Relaxed structures from a DFT study of interstitial Ni in Nb2O5 (C2/c)

They can include metastable forms and reference structures, such as a clean host or a free molecule. Learned potentials proposed many of the starting structures, and made any amorphous part.

A periodic cell (Nb48NiO120, charge +4), relaxed in r2SCAN:
169
Lattice="-12.7944 0 -0.0595 -3.5454 7.3394 -10.813 -3.5454 -7.3394 -10.813" pbc="T T T"
O -17.434 -0.372 -20.972
O -7.438 0.419 -20.256
O -10.262 -0.363 -19.638
O -12.768 0.302 -19.142
O -15.629 -0.286 -18.761
O -18.147 0.358 -18.284
O -11.764 -2.084 -18.248
Nb -9.953 -1.183 -17.574
Nb -6.392 -1.196 -17.568
O -8.17 -0.455 -17.572
Nb -16.342 1.236 -17.585
Nb -12.802 1.221 -17.572
O -14.562 1.983 -17.594
O -17.379 -2.089 -16.951
O -17.372 2.791 -16.959
O -10.986 0.362 -16.93
O -13.532 -0.302 -16.456
O -7.118 2.161 -16.452
O -7.102 -2.745 -16.429
O -9.936 2.724 -16.061
O -9.96 -2.17 -16.044
O -16.339 0.271 -16.042
O -12.474 2.078 -15.559
O -12.487 -2.797 -15.546
O -6.078 -0.361 -15.53
O -8.883 -4.466 -14.899
Nb -7.085 -3.763 -14.915
Nb -10.648 -3.726 -14.89
O -15.301 -2.005 -14.899
Nb -17.102 -1.26 -14.899
Nb -13.554 -1.265 -14.906
Nb -10.651 1.22 -14.904
Nb -7.111 1.203 -14.91
O -15.267 2.902 -14.905
Nb -17.058 3.614 -14.912
Nb -13.487 3.644 -14.934
O -8.889 0.444 -14.841
O -5.33 -2.812 -14.201
O -11.66 -0.371 -14.198
O -5.298 2.061 -14.186
O -11.685 4.52 -14.245
O -7.877 -2.181 -13.776
O -7.806 2.748 -13.751
O -14.194 5.181 -13.769
O -14.223 -4.62 -13.738
O -14.202 0.271 -13.745
O -17.062 -5.188 -13.391
O -10.655 2.161 -13.35
O -17.054 4.605 -13.383
O -10.648 -2.736 -13.344
O -17.1 -0.297 -13.349
O -6.807 -4.539 -12.851
O -6.833 0.364 -12.864
O -13.184 2.806 -12.863
O -6.779 5.277 -12.856
O -13.199 -2.101 -12.829
Nb -11.534 -1.213 -12.319
Nb -7.683 -1.23 -12.272
Nb -11.369 -6.07 -12.185
Nb -7.815 -6.119 -12.239
O -9.584 -5.354 -12.197
Nb -14.253 -3.716 -12.165
Nb -4.977 -3.702 -12.197
O -16.008 -2.915 -12.195
Nb -14.206 1.289 -12.219
Nb -5 1.289 -12.168
O -16.013 1.972 -12.177
Nb -11.371 3.711 -12.187
Nb -7.797 3.748 -12.226
O -9.597 4.442 -12.201
Nb -14.184 6.149 -12.224
Nb -4.959 6.181 -12.201
O -9.6 -0.589 -11.918
O -12.409 0.346 -11.566
O -12.364 -4.485 -11.531
O -6.082 -2.12 -11.509
O -6.01 2.828 -11.534
O -12.396 5.245 -11.538
O -14.929 -0.279 -11.059
O -8.524 2.194 -11.051
O -14.914 4.605 -11.06
O -14.906 -5.195 -11.027
O -8.524 7.051 -11.045
O -8.638 -2.651 -10.886
O -11.376 -7.054 -10.653
O -11.328 2.688 -10.663
O -4.987 -4.632 -10.632
O -5.207 0.256 -10.64
O -4.959 5.197 -10.638
O -11.195 -2.012 -10.55
O -7.51 -5.269 -10.177
O -13.817 -2.771 -10.184
Ni -9.526 -1.228 -10.154
O -13.868 2.067 -10.167
O -7.804 -0.427 -10.071
O -7.497 4.533 -10.146
Nb -14.906 -6.207 -9.473
Nb -5.662 -6.196 -9.472
O -10.303 -4.444 -9.488
Nb -12.118 -3.731 -9.479
O -3.921 -1.984 -9.45
Nb -14.907 -1.241 -9.521
O -10.252 0.356 -9.477
Nb -12.106 1.201 -9.5
O -3.898 2.899 -9.469
Nb -14.903 3.641 -9.517
Nb -5.64 3.703 -9.505
O -10.296 5.351 -9.487
Nb -12.078 6.073 -9.488
Nb -8.513 6.074 -9.505
Nb -8.493 -3.901 -9.354
Nb -5.686 -1.296 -9.447
Nb -8.477 1.445 -9.412
O -13.104 -0.357 -8.859
O -13.094 -5.254 -8.831
O -6.746 -2.822 -8.805
O -6.708 2.092 -8.836
O -13.104 4.522 -8.845
O -9.319 -2.03 -8.489
O -2.826 -4.617 -8.314
O -2.839 0.279 -8.328
O -9.353 2.77 -8.316
O -2.837 5.167 -8.299
O -5.74 -5.166 -7.962
O -12.072 -2.729 -7.958
O -12.065 2.157 -7.967
O -5.733 -0.281 -7.94
O -5.688 4.619 -7.936
O -14.587 -2.086 -7.483
O -14.591 2.796 -7.476
O -8.268 -4.474 -7.442
O -8.23 0.392 -7.396
Nb -6.359 -3.599 -6.774
Nb -2.801 -3.637 -6.778
O -4.597 -2.89 -6.774
Nb -12.801 -1.199 -6.794
Nb -9.224 -1.133 -6.753
O -10.999 -0.455 -6.789
Nb -2.835 1.252 -6.779
O -4.61 1.985 -6.771
Nb -12.829 3.713 -6.794
O -11.029 4.455 -6.77
Nb -6.397 1.266 -6.739
Nb -9.257 3.774 -6.721
O -7.428 -2.082 -6.152
O -13.814 0.355 -6.153
O -7.437 2.811 -6.124
O -9.932 -2.738 -5.685
O -3.539 -0.304 -5.64
O -9.952 2.178 -5.615
O -12.792 -2.176 -5.261
O -12.801 2.719 -5.267
O -6.388 0.278 -5.218
O -8.922 -0.371 -4.775
O -2.512 -2.829 -4.727
O -2.521 2.059 -4.738
O -5.329 -2.011 -4.087
Nb -7.106 -1.278 -4.065
Nb -3.541 -1.287 -4.105
O -11.719 0.445 -4.101
Nb -13.494 1.153 -4.134
Nb -9.932 1.185 -4.09
O -1.738 -0.372 -3.411
O -8.147 2.089 -3.424
O -4.276 0.271 -2.968
O -7.115 -0.282 -2.543
O -9.628 0.367 -2.046
O -12.43 -0.451 -1.413
O -2.453 0.367 -0.711

A periodic cell (Nb48NiO120), relaxed in r2SCAN with forces of up to 0.15 eV/Å left:
169
Lattice="-12.7944 0 -0.0595 -3.5454 7.3394 -10.813 -3.5454 -7.3394 -10.813" pbc="T T T"
O -17.435 -0.369 -20.986
O -7.464 0.435 -20.272
O -10.257 -0.35 -19.629
O -12.776 0.291 -19.136
O -15.624 -0.289 -18.768
O -18.151 0.351 -18.281
O -11.738 -2.047 -18.24
Nb -9.939 -1.161 -17.57
Nb -6.365 -1.203 -17.575
O -8.148 -0.454 -17.576
Nb -16.358 1.247 -17.601
Nb -12.781 1.276 -17.604
O -14.572 1.984 -17.605
O -17.361 -2.105 -16.969
O -17.374 2.8 -16.964
O -10.968 0.388 -16.935
O -7.097 -2.735 -16.415
O -13.483 -0.272 -16.436
O -7.102 2.164 -16.42
O -16.337 0.267 -16.07
O -9.947 2.745 -16.051
O -9.936 -2.151 -16.041
O -12.467 2.094 -15.563
O -12.455 -2.793 -15.543
O -6.064 -0.368 -15.529
O -8.876 -4.439 -14.874
Nb -10.655 -3.695 -14.865
Nb -7.088 -3.72 -14.881
O -15.266 -1.996 -14.911
Nb -17.059 -1.283 -14.919
Nb -13.49 -1.257 -14.898
O -8.877 0.465 -14.9
Nb -10.657 1.196 -14.895
Nb -7.085 1.177 -14.889
O -15.273 2.907 -14.922
Nb -17.062 3.63 -14.92
Nb -13.491 3.639 -14.923
O -5.28 -2.822 -14.205
O -11.684 -0.337 -14.217
O -5.288 2.085 -14.217
O -11.686 4.534 -14.245
O -14.227 0.29 -13.762
O -14.205 5.179 -13.762
O -14.2 -4.607 -13.741
O -7.791 -2.179 -13.727
O -7.801 2.732 -13.728
O -17.05 -5.176 -13.38
O -17.055 -0.284 -13.391
O -10.648 2.183 -13.363
O -17.054 4.623 -13.389
O -10.643 -2.699 -13.345
O -13.183 2.818 -12.877
O -6.779 -4.537 -12.829
O -13.181 -2.072 -12.847
O -6.775 0.368 -12.846
O -6.774 5.267 -12.839
O -9.542 -0.432 -12.262
Nb -11.373 -6.082 -12.191
Nb -7.809 -6.075 -12.196
O -9.592 -5.342 -12.18
Nb -14.191 -3.62 -12.203
Nb -4.973 -3.63 -12.159
O -15.983 -2.906 -12.21
Nb -7.785 -1.183 -12.197
Nb -11.369 -1.124 -12.2
Nb -14.231 1.29 -12.235
Nb -4.987 1.265 -12.169
O -16.01 2.019 -12.235
Nb -11.372 3.715 -12.197
Nb -7.795 3.727 -12.201
O -9.585 4.445 -12.194
Nb -14.194 6.157 -12.222
Nb -4.97 6.183 -12.186
O -12.444 0.401 -11.583
O -12.423 -4.571 -11.527
O -5.99 -2.09 -11.508
O -5.996 2.817 -11.513
O -12.394 5.255 -11.546
O -14.928 -0.269 -11.06
O -14.918 4.617 -11.063
O -14.935 -5.177 -11.045
O -8.53 -2.71 -11.009
O -8.508 2.181 -11.045
O -8.517 7.067 -11.016
O -11.362 -7.062 -10.652
O -11.37 -2.345 -10.718
O -11.358 2.706 -10.679
O -4.973 -4.616 -10.623
O -4.967 0.283 -10.632
O -4.952 5.198 -10.64
O -13.894 -2.82 -10.155
O -7.471 -0.348 -10.153
O -13.899 2.085 -10.186
O -7.5 -5.25 -10.145
O -7.482 4.545 -10.143
Ni -10.536 -1.022 -9.799
Nb -12.09 1.149 -9.553
Nb -14.928 -6.176 -9.524
Nb -5.688 -6.159 -9.469
Nb -12.105 -3.777 -9.472
Nb -8.5 -3.726 -9.484
O -3.912 -1.994 -9.458
Nb -14.913 -1.26 -9.528
Nb -5.682 -1.253 -9.459
Nb -8.359 1.272 -9.478
O -3.896 2.911 -9.473
Nb -14.898 3.63 -9.527
Nb -5.651 3.688 -9.483
O -10.296 5.353 -9.493
Nb -12.084 6.075 -9.495
Nb -8.512 6.077 -9.483
O -10.289 -4.444 -9.441
O -10.196 0.672 -9.264
O -13.106 4.53 -8.859
O -13.126 -5.301 -8.839
O -6.744 -2.783 -8.805
O -13.161 -0.376 -8.826
O -6.65 2.115 -8.8
O -9.324 -2.043 -8.424
O -2.843 -4.629 -8.299
O -2.863 0.279 -8.3
O -9.15 2.812 -8.33
O -2.837 5.175 -8.31
O -12.109 -2.739 -7.959
O -12.136 2.141 -7.984
O -5.706 -5.159 -7.939
O -5.678 -0.262 -7.929
O -5.667 4.644 -7.934
O -14.621 -2.091 -7.466
O -14.622 2.817 -7.481
O -8.232 -4.49 -7.442
O -8.17 0.377 -7.409
Nb -6.403 -3.616 -6.776
Nb -2.835 -3.634 -6.77
O -4.621 -2.897 -6.774
Nb -12.814 -1.183 -6.805
Nb -9.215 -1.156 -6.783
O -11.016 -0.468 -6.77
Nb -2.822 1.267 -6.771
Nb -12.783 3.677 -6.825
Nb -9.209 3.741 -6.776
O -11.009 4.432 -6.808
Nb -6.383 1.276 -6.731
O -4.604 2.003 -6.75
O -7.432 -2.068 -6.136
O -13.827 0.36 -6.148
O -7.408 2.821 -6.104
O -9.934 -2.725 -5.655
O -3.554 -0.282 -5.607
O -9.935 2.177 -5.635
O -12.81 -2.171 -5.268
O -12.787 2.718 -5.27
O -6.37 0.285 -5.205
O -2.529 -2.815 -4.719
O -8.911 -0.349 -4.746
O -2.516 2.079 -4.714
O -5.331 -1.996 -4.075
Nb -7.114 -1.264 -4.07
Nb -3.545 -1.266 -4.078
O -11.718 0.463 -4.099
Nb -13.505 1.189 -4.109
Nb -9.936 1.199 -4.097
O -1.741 -0.359 -3.401
O -8.134 2.095 -3.413
O -4.269 0.277 -2.913
O -7.104 -0.288 -2.532
O -9.626 0.355 -2.055
O -12.434 -0.441 -1.414
O -2.456 0.37 -0.703

A periodic cell (Nb48NiO120, charge +1, atomic moments summing to 1 μB), relaxed in r2SCAN with forces of up to 0.12 eV/Å left:
169
Lattice="-12.7944 0 -0.0595 -3.5454 7.3394 -10.813 -3.5454 -7.3394 -10.813" pbc="T T T"
O -17.43 -0.382 -20.991
O -7.439 0.469 -20.259
O -10.253 -0.376 -19.624
O -12.772 0.271 -19.144
O -15.639 -0.285 -18.782
O -18.163 0.387 -18.285
O -11.748 -2.087 -18.248
Nb -9.944 -1.193 -17.572
Nb -6.382 -1.191 -17.566
O -8.159 -0.457 -17.579
Nb -16.321 1.277 -17.614
Nb -12.755 1.264 -17.615
O -14.544 1.995 -17.613
O -17.369 -2.08 -16.964
O -17.358 2.807 -16.962
O -10.963 0.358 -16.938
O -13.493 -0.278 -16.453
O -7.104 -2.731 -16.43
O -7.083 2.16 -16.425
O -16.33 0.275 -16.085
O -9.932 2.725 -16.054
O -9.937 -2.169 -16.037
O -12.465 -2.805 -15.552
O -12.452 2.078 -15.568
O -6.064 -0.363 -15.533
O -8.883 -4.445 -14.891
Nb -10.67 -3.711 -14.876
Nb -7.108 -3.718 -14.894
O -15.269 -1.993 -14.887
Nb -17.046 -1.253 -14.925
Nb -13.482 -1.251 -14.916
O -8.865 0.454 -14.89
Nb -10.653 1.179 -14.889
Nb -7.083 1.181 -14.881
O -15.263 2.891 -14.916
Nb -17.042 3.624 -14.906
Nb -13.475 3.618 -14.925
O -5.284 -2.811 -14.216
O -11.677 -0.361 -14.246
O -5.277 2.083 -14.208
O -11.68 4.528 -14.242
O -14.209 5.164 -13.771
O -14.205 -4.627 -13.738
O -7.804 -2.168 -13.735
O -14.198 0.282 -13.748
O -7.799 2.727 -13.723
O -17.038 -5.167 -13.385
O -17.047 -0.283 -13.383
O -10.648 2.167 -13.356
O -17.041 4.609 -13.373
O -10.65 -2.722 -13.348
O -13.157 -2.075 -12.87
O -13.171 2.808 -12.868
O -6.793 -4.536 -12.845
O -6.77 0.364 -12.839
O -6.77 5.255 -12.831
Nb -11.365 -6.104 -12.193
Nb -7.807 -6.092 -12.173
O -9.587 -5.36 -12.188
Nb -14.118 -3.627 -12.227
Nb -5.029 -3.615 -12.237
Nb -11.351 -1.169 -12.183
Nb -7.799 -1.178 -12.201
O -9.571 -0.435 -12.198
Nb -14.186 1.27 -12.216
Nb -4.97 1.269 -12.162
O -15.977 1.986 -12.214
Nb -11.364 3.711 -12.199
Nb -7.792 3.713 -12.189
O -9.58 4.438 -12.189
Nb -14.197 6.134 -12.235
Nb -4.967 6.156 -12.157
O -15.975 -2.934 -12.113
O -12.393 -4.552 -11.546
O -5.989 -2.075 -11.53
O -12.396 0.362 -11.532
O -5.993 2.809 -11.511
O -12.392 5.249 -11.542
O -14.917 -0.291 -11.055
O -14.913 4.606 -11.056
O -14.953 -5.12 -10.962
O -8.499 -2.722 -11.037
O -8.52 2.178 -11.018
O -8.519 7.046 -11.019
O -11.364 -7.08 -10.652
O -11.315 -2.17 -10.667
O -11.365 2.729 -10.659
O -4.998 -4.608 -10.632
O -4.965 0.286 -10.624
O -4.964 5.175 -10.621
O -13.785 -2.787 -10.173
O -13.89 2.082 -10.165
O -7.488 -5.265 -10.138
Ni -3.303 -3.638 -10.069
O -7.503 -0.35 -10.142
O -7.483 4.528 -10.137
Nb -14.873 -6.248 -9.461
Nb -5.705 -6.177 -9.46
O -10.283 -4.435 -9.507
Nb -12.081 -3.699 -9.479
Nb -8.512 -3.708 -9.499
Nb -14.878 -1.213 -9.493
Nb -5.749 -1.213 -9.454
O -10.298 0.461 -9.489
Nb -12.078 1.197 -9.496
Nb -8.522 1.207 -9.479
O -3.899 2.904 -9.458
Nb -14.909 3.625 -9.519
Nb -5.685 3.627 -9.462
O -10.288 5.319 -9.479
Nb -12.06 6.047 -9.493
Nb -8.507 6.06 -9.483
O -3.937 -1.961 -9.407
O -13.113 -5.26 -8.829
O -6.703 -2.799 -8.823
O -13.099 -0.356 -8.834
O -6.712 2.091 -8.809
O -13.107 4.527 -8.848
O -2.869 -4.541 -8.336
O -9.221 -2.163 -8.335
O -2.846 0.295 -8.293
O -9.241 2.735 -8.318
O -2.828 5.184 -8.3
O -12.078 2.176 -7.958
O -5.678 -5.169 -7.94
O -12.062 -2.722 -7.94
O -5.69 -0.261 -7.911
O -5.678 4.611 -7.926
O -14.595 -2.079 -7.451
O -14.605 2.815 -7.469
O -8.193 -4.53 -7.448
O -8.201 0.371 -7.437
Nb -6.396 -3.627 -6.772
O -4.605 -2.898 -6.75
Nb -12.785 -1.18 -6.781
Nb -9.219 -1.18 -6.799
O -11.003 -0.449 -6.787
Nb -6.408 1.285 -6.75
Nb -2.831 1.275 -6.752
O -4.616 1.999 -6.756
Nb -12.803 3.712 -6.794
Nb -9.236 3.72 -6.781
O -11.02 4.447 -6.785
Nb -2.822 -3.607 -6.717
O -7.416 -2.081 -6.122
O -13.82 0.365 -6.143
O -7.433 2.821 -6.111
O -9.936 -2.731 -5.641
O -3.545 -0.275 -5.593
O -9.949 2.171 -5.622
O -12.795 2.728 -5.262
O -12.784 -2.165 -5.249
O -6.398 0.287 -5.226
O -2.512 -2.81 -4.71
O -8.914 -0.368 -4.748
O -2.521 2.088 -4.712
O -5.322 -1.994 -4.071
Nb -7.108 -1.273 -4.08
Nb -3.539 -1.26 -4.06
O -11.725 0.45 -4.096
Nb -13.507 1.176 -4.104
Nb -9.934 1.167 -4.1
O -1.736 -0.359 -3.389
O -8.142 2.08 -3.418
O -4.265 0.273 -2.901
O -7.105 -0.291 -2.539
O -9.631 0.349 -2.049
O -12.43 -0.459 -1.397
O -2.447 0.362 -0.696

A periodic cell (Nb48NiO120, charge +3, atomic moments summing to 1 μB), relaxed in r2SCAN:
169
Lattice="-12.7944 0 -0.0595 -3.5454 7.3394 -10.813 -3.5454 -7.3394 -10.813" pbc="T T T"
O -17.421 -0.374 -20.971
O -7.43 0.418 -20.25
O -10.249 -0.362 -19.632
O -12.759 0.296 -19.135
O -15.616 -0.29 -18.76
O -18.139 0.353 -18.276
O -11.746 -2.087 -18.248
Nb -9.94 -1.18 -17.57
Nb -6.377 -1.192 -17.564
O -8.157 -0.453 -17.566
Nb -16.338 1.24 -17.59
Nb -12.789 1.227 -17.57
O -14.553 1.981 -17.595
O -17.361 2.794 -16.958
O -17.366 -2.089 -16.946
O -10.97 0.363 -16.928
O -13.513 -0.3 -16.453
O -7.092 -2.738 -16.414
O -7.104 2.16 -16.438
O -9.926 2.718 -16.051
O -9.942 -2.169 -16.043
O -16.329 0.271 -16.05
O -12.461 2.078 -15.554
O -12.468 -2.803 -15.545
O -6.064 -0.361 -15.523
O -8.87 -4.455 -14.886
Nb -10.642 -3.722 -14.885
Nb -7.074 -3.749 -14.899
O -15.282 -2.001 -14.899
Nb -17.075 -1.264 -14.898
Nb -13.52 -1.269 -14.907
Nb -10.645 1.196 -14.891
Nb -7.089 1.199 -14.898
O -15.255 2.901 -14.908
Nb -17.046 3.616 -14.911
Nb -13.475 3.634 -14.92
O -8.872 0.445 -14.832
O -5.309 -2.81 -14.194
O -11.665 -0.373 -14.221
O -5.281 2.071 -14.196
O -11.669 4.521 -14.236
O -14.183 5.175 -13.758
O -14.214 -4.623 -13.736
O -7.846 -2.176 -13.744
O -14.192 0.271 -13.742
O -7.791 2.742 -13.735
O -17.052 -5.185 -13.38
O -17.07 -0.286 -13.359
O -17.042 4.611 -13.383
O -10.629 -2.723 -13.349
O -10.642 2.155 -13.345
O -13.166 2.805 -12.86
O -6.79 -4.539 -12.837
O -13.188 -2.104 -12.84
O -6.795 0.37 -12.844
O -6.764 5.274 -12.845
Nb -11.494 -1.214 -12.274
Nb -11.36 -6.077 -12.182
Nb -7.802 -6.113 -12.223
O -9.575 -5.354 -12.185
Nb -14.232 -3.692 -12.175
Nb -4.968 -3.683 -12.178
O -15.997 -2.914 -12.2
Nb -7.676 -1.211 -12.24
Nb -14.189 1.278 -12.213
Nb -4.964 1.285 -12.156
O -15.98 1.993 -12.195
Nb -11.356 3.705 -12.183
Nb -7.78 3.743 -12.212
O -9.579 4.438 -12.193
Nb -14.175 6.147 -12.216
Nb -4.948 6.177 -12.188
O -9.581 -0.575 -11.917
O -12.381 0.357 -11.557
O -12.381 -4.519 -11.531
O -6.049 -2.113 -11.502
O -5.993 2.821 -11.519
O -12.382 5.241 -11.533
O -14.906 -0.278 -11.054
O -14.901 4.605 -11.051
O -14.914 -5.2 -11.037
O -8.51 2.189 -11.039
O -8.511 7.051 -11.033
O -8.612 -2.652 -10.875
O -11.319 2.694 -10.653
O -11.36 -7.061 -10.648
O -4.975 -4.631 -10.624
O -11.329 -2.116 -10.612
O -5.065 0.269 -10.632
O -4.947 5.191 -10.635
O -7.496 -5.272 -10.161
O -13.871 -2.809 -10.165
O -13.856 2.071 -10.159
Ni -9.544 -1.237 -10.122
O -7.603 -0.369 -10.072
O -7.478 4.536 -10.141
Nb -14.895 -6.195 -9.489
Nb -5.65 -6.194 -9.464
O -10.298 -4.439 -9.473
Nb -12.117 -3.732 -9.481
O -3.915 -1.976 -9.457
Nb -14.913 -1.257 -9.519
O -10.242 0.368 -9.457
Nb -12.088 1.196 -9.488
O -3.884 2.901 -9.463
Nb -14.888 3.636 -9.51
Nb -5.632 3.691 -9.489
O -10.284 5.347 -9.483
Nb -12.068 6.07 -9.486
Nb -8.503 6.072 -9.494
Nb -8.483 -3.883 -9.36
Nb -5.698 -1.264 -9.434
Nb -8.426 1.375 -9.434
O -13.088 -0.36 -8.856
O -13.099 -5.27 -8.832
O -6.732 -2.81 -8.793
O -6.683 2.105 -8.81
O -13.092 4.522 -8.839
O -9.303 -2.043 -8.453
O -2.824 -4.623 -8.304
O -2.823 0.281 -8.314
O -9.297 2.747 -8.311
O -2.823 5.165 -8.29
O -5.717 -5.169 -7.95
O -12.072 -2.73 -7.958
O -12.054 2.159 -7.957
O -5.69 -0.272 -7.912
O -5.667 4.626 -7.932
O -14.584 -2.085 -7.477
O -14.578 2.8 -7.469
O -8.244 -4.486 -7.43
O -8.2 0.379 -7.388
Nb -6.356 -3.611 -6.761
Nb -2.797 -3.637 -6.772
O -4.589 -2.895 -6.764
Nb -12.793 -1.193 -6.792
O -10.989 -0.457 -6.778
Nb -2.817 1.257 -6.771
O -4.594 1.993 -6.755
Nb -12.808 3.715 -6.787
O -11.011 4.446 -6.776
Nb -9.211 -1.142 -6.742
Nb -6.378 1.271 -6.724
Nb -9.235 3.75 -6.745
O -7.414 -2.085 -6.134
O -13.805 0.358 -6.147
O -7.42 2.814 -6.114
O -9.919 -2.738 -5.666
O -3.529 -0.296 -5.625
O -9.937 2.174 -5.612
O -12.783 -2.174 -5.263
O -12.785 2.721 -5.259
O -6.373 0.281 -5.203
O -8.908 -0.37 -4.758
O -2.502 -2.824 -4.721
O -2.508 2.068 -4.724
O -5.316 -2.008 -4.078
Nb -7.095 -1.278 -4.058
Nb -3.528 -1.283 -4.094
O -11.71 0.447 -4.096
Nb -13.489 1.164 -4.118
Nb -9.926 1.184 -4.084
O -1.728 -0.366 -3.402
O -8.133 2.089 -3.416
O -4.264 0.272 -2.949
O -7.1 -0.285 -2.532
O -9.616 0.359 -2.045
O -12.418 -0.453 -1.407
O -2.441 0.365 -0.703

A periodic cell (Nb20NiO50, charge +4), relaxed in r2SCAN with forces of up to 0.20 eV/Å left:
71
Lattice="6.3972 -7.3394 0.0298 -7.8231 -2.4465 5.3619 -4.9713 -7.3394 -5.4214" pbc="T T T"
Nb -0.701 -13.595 -4.174
Nb -3.581 -10.968 -4.068
O -5.327 -6.931 -4.058
Nb -3.585 -6.126 -4.041
O -1.72 -15.047 -3.392
O -1.72 -10.183 -3.348
O 2.16 -11.933 -2.873
O -4.244 -9.5 -2.87
O -0.631 -12.586 -2.525
O -7.083 -10.058 -2.499
O -0.728 -7.635 -2.513
O 3.145 -9.385 -2.04
O -3.237 -6.968 -2.021
O -3.26 -11.791 -1.741
Nb -1.088 -11.011 -1.63
Nb -4.324 -13.487 -1.385
O -6.069 -12.689 -1.399
Nb -7.846 -8.512 -1.385
Nb -4.269 -8.461 -1.352
Nb -1.384 -6.1 -1.372
O 0.359 -5.297 -1.359
Nb 2.267 -11.062 -1.264
O 0.508 -10.143 -1.306
O -6.043 -7.816 -1.336
Nb 2.13 -5.976 -1.224
O -2.464 -14.305 -0.682
O -8.911 -11.863 -0.734
O -2.408 -9.501 -0.711
O 3.954 -6.997 -0.689
O -2.4 -4.538 -0.696
O -4.991 -14.946 -0.206
O -4.848 -10.192 -0.156
O 1.433 -7.602 -0.196
O -5.004 -5.178 -0.239
O 1.385 -2.706 -0.187
Ni -3.196 -11.009 -0.009
O -1.546 -11.825 0.136
O -7.823 -14.409 0.172
O -7.787 -9.498 0.182
O -1.403 -7.071 0.177
O -1.387 -2.181 0.186
O -10.394 -10.138 0.642
O -3.986 -12.516 0.691
O -3.928 -7.709 0.657
O 2.448 -5.229 0.721
O -3.883 -2.812 0.677
Nb -8.664 -10.946 1.24
O -6.908 -11.876 1.278
Nb 1.454 -8.617 1.321
O -6.743 -6.86 1.283
Nb -8.517 -6.217 1.296
Nb -4.939 -6.161 1.328
O -0.322 -9.323 1.376
Nb -2.069 -8.529 1.362
O -0.331 -4.453 1.381
Nb -2.114 -3.721 1.412
Nb -5.311 -11.013 1.599
O -3.13 -10.225 1.726
O -9.552 -7.71 1.963
O -3.165 -5.261 1.994
O -5.707 -4.614 2.441
O -5.765 -9.433 2.497
O 0.753 -7.02 2.463
O -8.547 -5.18 2.818
O -2.173 -7.65 2.931
O -4.671 -6.967 3.367
O -4.653 -2.072 3.372
Nb -2.81 -11.047 4.034
O -1.092 -10.219 4.013
Nb -5.703 -3.612 3.952
Nb -2.874 -6.055 4.076

A periodic cell (Nb20NiO50), relaxed in r2SCAN with forces of up to 0.31 eV/Å left:
71
Lattice="6.3972 -7.3394 0.0298 -7.8231 -2.4465 5.3619 -4.9713 -7.3394 -5.4214" pbc="T T T"
Nb -3.567 -11.123 -4.083
O -5.284 -6.864 -4.066
Nb -3.484 -6.129 -4.077
Nb -0.75 -13.534 -4.049
Ni -5.802 -8.598 -3.628
O -1.857 -15.094 -3.363
O -1.767 -10.218 -3.405
O 2.122 -11.985 -2.869
O -4.26 -9.584 -2.918
O -7.109 -10.056 -2.575
O -0.743 -12.583 -2.492
O -0.751 -7.669 -2.503
O -3.261 -11.914 -2.034
O 3.12 -9.464 -2.006
O -3.261 -7.017 -2.001
Nb -4.298 -13.439 -1.394
O -6.086 -12.717 -1.377
Nb -1.466 -11.002 -1.363
O 0.32 -10.286 -1.355
Nb -7.886 -8.549 -1.359
Nb 2.111 -10.994 -1.337
Nb -4.301 -8.522 -1.346
Nb -1.445 -6.134 -1.339
Nb 2.115 -6.13 -1.349
O 0.332 -5.399 -1.329
O -6.121 -7.801 -1.243
O -2.511 -14.347 -0.689
O -8.882 -11.92 -0.732
O -2.481 -9.464 -0.709
O 3.915 -7.027 -0.668
O -2.479 -4.58 -0.697
O -5.011 -14.986 -0.24
O -5.012 -10.11 -0.234
O 1.388 -7.681 -0.198
O -5.006 -5.215 -0.204
O 1.396 -2.79 -0.191
O -7.841 -14.447 0.167
O -1.457 -11.983 0.184
O -7.882 -9.556 0.17
O -1.447 -7.101 0.204
O -1.449 -2.21 0.173
O -3.989 -12.633 0.678
O -10.379 -10.199 0.651
O -3.978 -7.745 0.668
O 2.42 -5.328 0.701
O -3.974 -2.865 0.671
O -6.799 -11.824 1.303
Nb -8.589 -11.097 1.315
Nb -5.023 -11.095 1.303
Nb -2.16 -8.656 1.342
O -6.794 -6.928 1.339
Nb -8.558 -6.172 1.298
Nb -5.012 -6.203 1.325
O -0.405 -4.492 1.342
Nb -2.193 -3.798 1.324
O -0.394 -9.382 1.369
Nb 1.412 -8.637 1.355
O -3.206 -10.195 1.994
O -9.561 -7.737 1.976
O -3.2 -5.31 2.002
O -5.726 -9.557 2.474
O 0.63 -7.1 2.511
O -5.719 -4.669 2.487
O -8.557 -5.21 2.848
O -2.178 -7.666 2.877
O -4.69 -7.034 3.372
O -4.703 -2.145 3.382
Nb -2.889 -10.991 3.98
Nb -5.712 -3.679 4.022
O -1.105 -10.288 4.067
Nb -2.887 -6.132 4.052
